With PBEsol+D3, we obtain for a 2D sheet of ordered AlSe0.5S0.5 [P-3m1] (1L nanosheet) an energy of cleavage of 0.28 J/m^2. With r2SCAN, we obtain for NiCoFe2B2 [Fmm2] a total magnetic moment per atom of 1.02 Bohr magnetons per atom. Calculations on substitutional iodine on the tellurium site in a sheet of ordered AlTe0.5Se0.5 (on 1 of 9 sublattice sites) with HSE06 (remark: doubtful) yield a CBM depth below vacuum of 3.52 eV. Calculations on the (001) surface plane of wolframite-type zinc tungstate (7.5-Å-thick slab) with SevenNet-0 (machine-learned potential) yield a surface formation energy of 1.00 J/m^2. Calculations on the neutral phosphorus vacancy in AlBNP [P-6m2] (supercell of 48 atoms) with LDA (remark: doubtful: the smearing may have much effect on the result) yield a net spin magnetization integrated over the cell of 0.006 μB and a maximum local spin moment of 0.000 μB. With PBE, we obtain for substitutional sulfur on the bromine site in a sheet of ZrNBr (zirconium nitride bromide) (25% S doping) (remark: doubtful) a workfunction of 6.01 eV. Calculations on GeSi5 [I-4m2] with HSE06@PBE yield a calculated band gap of 1.10 eV. Calculations on InSn [C2/m] with revPBE yield a cell volume per atom of 28.2 Å3/atom. Calculations on a sheet of YVS6 [Pm] (1 layer) with LDA yield a DOS within ~0.2 eV of E_F of 0.291 states/eV per atom. With PBEsol, we obtain for the (110) surface plane of MoNb [Pm-3m] (6.8-Å-thick slab) a DOS within ~0.2 eV of E_F of 1.168 states/eV per atom. With PBEsol, we obtain for substitutional mercury on the aluminum site in ordered In0.5Al0.5Sb [R3m] (on 1 of 7 sublattice sites) (remark: doubtful) a substitution energy of 0.61 eV. Experimentally, Na3Bi (P63/mmc) has a formation enthalpy of -180 kJ/mol (powder, experimental enthalpy quoted from thermochemical tables). With MS2, we obtain for cubic sodium bismuthide (remark: doubtful: it includes the strain energy of another functional's geometry) a formation energy from the elements of -0.37 eV atom⁻¹. Calculations on a (0001) film of SiO2 (about 7 Å thick) with PBE yield an E_vac − E_VBM of 8.43 eV. When bulk FeB (Pnma) is measured, the band gap is 0 eV (a metal, no gap). With r2SCAN, we obtain for the (001) surface plane of B27 iron monoboride (4.0-Å-thick slab) a calculated band gap of 0.00 eV. With PBEsol, we obtain for the neutral sodium vacancy in Na2MoO4 (sodium molybdate) [Fd-3m] (pure-element reservoirs, 28-atom supercell) a ΔE_f of 5.02 eV. Calculations on the (11-20) surface plane of WP (tungsten phosphide) [P-6m2] (11.2-Å-thick slab) with LDA yield a workfunction of 4.94 eV. With PBE, we obtain for substitutional boron on the carbon site (site 1 of 3) in SiC7 [P-42m] (1-in-28 doping, with +0.8% equibiaxial strain parallel to (001)) a substitution energy of 0.35 eV. With rev-vdW-DF2, we obtain for a (11-20) film of HfWC (about 8 Å thick, with Zr for the outermost Hf) a DOS within ~0.2 eV of E_F of 0.711 states/eV per atom. With PET-OMat-S (machine-learned potential), we obtain for the (11-20) surface plane of hexagonal tungsten mononitride [P-6m2] (8.5-Å-thick slab) a surface formation energy of 1.75 J/m^2. With PBEsol, we obtain for the (001) surface plane of Cu3Ni2 [Immm] (6.3-Å-thick slab) a workfunction of 4.12 eV. As measured, ZnTe (P63mc) has an optical gap of 3.13 eV (nanostructure, 1.5 nm, (11-20) face, UV-Vis absorption). With HSE06@PBE, we obtain for the (11-20) surface plane of hexagonal zinc telluride [P6_3mc] (4.3-Å-thick slab) a calculated lowest direct band-gap energy E_dir of 3.573 eV. Calculations on the (0001) surface plane of Ag3Zn [P6_3/mmc] (9.3-Å-thick slab) with LDA (remark: doubtful) yield a workfunction of 4.97 eV. With LDA, we obtain for ordered AlP0.25As0.75 [R3m] (+3% in-plane biaxial strain, (0001)-oriented (pseudocubic {111})) a calculated max. energy gap near E_F of 1.177 eV and a calculated electronic gap between occupied and empty levels of 1.177 eV. Measurements on KCl (Fm-3m) find an electronic permittivity of 2.13 (NaCl type) and a refractive index of 1.46 (at 10600 nm). Calculations on rocksalt potassium chloride with PBE yield a mean high-frequency relative permittivity of 2.292, a n_∞ (orientational average) of 1.514 and a Δn (n_e − n_o) of 0.000. With MACE-MPA-0 (machine-learned potential), we obtain for ordered Hf0.5Ti0.5O2 [I-4m2] a cell volume per atom of 13.0 Å3/atom. With PBE, we obtain for ordered Ta0.75Nb0.25N [Pm] a cell length a of 5.657 Å, a b-axis lattice constant of 3.204 Å, a cell parameter along the c axis of 5.749 Å and a β angle of the conventional unit cell of 90.75 degrees. With r2SCAN, we obtain for Al2InP3 [Imm2] (remark: doubtful: it includes the strain energy of another functional's geometry) a formation energy from the elements of -0.62 eV atom⁻¹. With MACE-MPA-0 (machine-learned potential), we obtain for HfSnO4 [P2/c] a cell volume per atom of 14.1 Å3/atom. Calculations on IrRuGeSi [P4mm] with PBEsol yield a cell length a of 2.899 Å, a cell parameter along the c axis of 6.369 Å, a ρ of 12.22 g/cc, a mean nearest-neighbour distance of 2.537 Å and a shortest nearest-neighbor distance of 2.486 Å. Calculations on substitutional cadmium on the aluminum site (next to 3 As and 1 P) in ordered In0.5Al0.5P0.75As0.25 [R3m] (on 1 of 8 sublattice sites) with PBE yield a cell length a of 4.095 Å, a cell parameter along the c axis of 40.43 Å, a mean dopant-site bond length (CN = 4) of 2.601 Å and a ΔV_atom/V_atom of 1.199 %. Calculations on the (10-10) surface plane of NbTi2CN2 [P-3m1] (10.6-Å-thick slab) with optB88-vdW yield a workfunction of 4.11 eV. Calculations on substitutional selenium on the sulfur site in a sheet of SnS2 (tin disulfide) (on 1 of 24 sublattice sites) with PBE yield an E_vac − E_VBM of 6.73 eV.